DFT results

At the DFT-r2SCAN level, rhombohedral RhLa2 [R-3m] shows a DOS within ~0.2 eV of EF of 1.048 states/eV per atom and a Fermi-surface average of vF of 3.514 10⁵ m/s.

According to DFT-r2SCAN, orthorhombic Y4OS3 [Cmmm] has an atomic volume of 19 Å³ per atom.

According to PET-MAD-S 1.6 (machine-learned potential), orthorhombic MoWGeSi3 [Amm2] has a formation enthalpy of -0.3 eV atom⁻¹.

At the WC level, MgLa3O [Pm-3m] shows a formation enthalpy of -1.2 eV atom⁻¹.

At the SCAN+rVV10 level, half-Heusler RhZrSb shows an atomic volume of 20 Å³ per atom.

At the rVV10 level, monoclinic SnTiHf2Se8 [C2/m] shows an incompressibility of 36 GPa.

According to MACE-MPA-0 (machine-learned potential), hexagonal AlAg6Mg [P-6m2] has a lowest zone-center optical phonon frequency (negative if imaginary) of 43.58 cm^-1.

At the r2SCAN+SOC level, tetragonal Ga2AgZr [P4/mmm] (under an applied pressure of 3 GPa) shows an atomic volume of 17 Å³ per atom.

According to MS0, hexagonal Cu2ZrGe [P6_3/mmc] has a DOS within ~0.2 eV of EF of 0.160 states/eV per atom.

According to TM, β-HgCu2I4 (uniaxially strained by +1.5% along [001]) has an atomic volume of 32 Å³ per atom. Measurements on unstrained HgCu2I4 (I-42m) find a volume of 32.45 Å³/atom (diffraction).

According to HSEsol, rhombohedral ZrTe2 [R-3m] (under an applied pressure of 3 GPa) has a DOS within ~0.2 eV of EF of 0.205 states/eV per atom and a Fermi-surface average of vF of 5.890 10⁵ m/s.

At the optB88-vdW level, orthorhombic Sb2Se3 shows a formation enthalpy of -0.3 eV atom⁻¹. When it is measured, the formation enthalpy is -0.2645 eV/atom (orthorhombic, 298 K).

According to DFT-HSE06, tetragonal AlGa3N4 [I-42m] (uniaxially strained by -3% along [001]) has a calculated min. direct gap of 3.616 eV. In experiments on AlGa3N4 (alloy, P63mc), the band gap is 3.95 eV (film, 106 nm, 300 K, spectroscopic ellipsometry).

At the B1WC level, monoclinic RuAsSe [P2_1/c] shows a calculated min. direct gap of 1.772 eV.

According to MACE-MPA-0 (machine-learned potential), AgIn2NiBiSb [C2] (at 8 GPa) has an atomic volume of 20 Å³ per atom.

According to DFT-HSE06, tetragonal InAgTe2 [I-42d] has an atomic volume of 34 Å³ per atom. In experiments on InAgTe2 (I-42d), the volume is 33.02 Å³/atom (diffraction).

At the HSE06+BSE level, cubic GeC2N4 [Pn-3m] (constrained to the SiC2N4 lattice) shows an exciton binding energy (lowest direct state) of 1.876 eV, a lowest optically allowed excitonic transition energy of 4.281 eV and a n(589 nm) with excitonic effects of 1.674.

At the SevenNet-l3i5 (machine-learned potential) level, LuBiO4 [C2/c] (on the lattice of ScBiO4) shows a lowest zone-center optical phonon frequency (negative if imaginary) of 72.40 cm^-1.

At the DFT-HSE06 level, orthorhombic CuV3 [Cmmm] (under an applied pressure of 5 GPa) shows an atomic volume of 12 Å³ per atom.

At the DFT-PBEsol level, rhombohedral GaZn2Sr [R-3m] shows a polycrystalline transverse sound velocity of 2.025 km s⁻¹ and a Debye temperature ΘD from the average sound velocity of 239.8 K.

At the DFT-PBEsol level, tetragonal Pd8TeS [P-4] (biaxially strained by -1.6% in the (001) plane) (remark: without LO-TO splitting) shows a top zone-centre optical mode of 293 cm^-1.

At the DSH+SOC level, orthorhombic Al2In3P4Sb [Imm2] shows a calculated min. direct gap of 1.209 eV.

At the DD-RSH-CAM level, tetragonal Ca3BaSe4 [P4/mmm] (under an applied pressure of 2 GPa) shows a calculated VBM–CBM gap of 3.4 eV.

At the PET-MAD-S 1.6+D3(BJ) (machine-learned potential) level, SrAl2S4 [I422] (remark: without LO-TO splitting) shows a top zone-centre optical mode of 524 cm^-1.